In the lab, HfIr3 (Pm-3m) shows a = 3.933 Å. GGA-PBE gives Cu3Au-type HfIr$_3$ a lattice constant a of 3.964 Å.
GGA-PBEsol gives the (100) surface of LaIrSi3 in I4mm (6.4 Å film) a work function of 4.07 eV.
revPBE gives the (100) facet of CaCo$_2$P$_2$ in I4/mmm (film thickness 3.9 Å) (remark: doubtful) a density of states within about 0.2 eV of the Fermi level of 0.482 states/eV per atom.
GGA-PBE predicts that a sheet of Hf2Zr2Se3S5 has an electron affinity of 5.21 eV.